Calculated properties

formula  space group  system  experiment  theory  remark  ab-plane electron-phonon resistivity at 300 K [micro-ohm cm]  phonon-induced electrical resistivity in the c direction at 300 K [micro-ohm cm]  e-ph coupling constant  mean free path l_e of conduction electrons at 300 K [nm]
V2Cu3Ir3  P-6m2  using the V2Ru3Ir3 cell parameters  -  r2SCAN meta-GGA  -  56.57  33.34  0.549  3.754
YScCTe  P-3m1  -  -  r2SCAN meta-GGA  doubtful  51.52  326.1  0.214  9.085
Zr2W3N5  P-6m2  -  -  r2SCAN meta-GGA  -  41.33  157.1  0.425  5.377
Mg3Y3AuSi2  P-62m  -  -  DFT (PBEsol)  doubtful  91.54  25.27  0.146  11.97
PdCoO2 delafossite  -  -  resistivity 3.1 μΩ cm (delafossite 3R, in the basal plane, 295 K, four-wire transport on focused-ion-beam-patterned crystal), resistivity 1070 μΩ cm (single crystal, along c, 300 K)  r2SCAN meta-GGA  -  3.220  954.8  0.060  49.46
CaLaIr  I4mm  using the CaLaNi cell parameters  -  r2SCAN meta-GGA  -  23.41  75.74  0.250  13.47
Zr2AgCu  P4mm  using the Ti2AgCu cell parameters  -  DFT (PBEsol)  -  12.35  12.41  0.325  8.914
ZnZr  P4/nmm  -  -  r2SCAN meta-GGA  -  25.53  57.36  0.600  5.006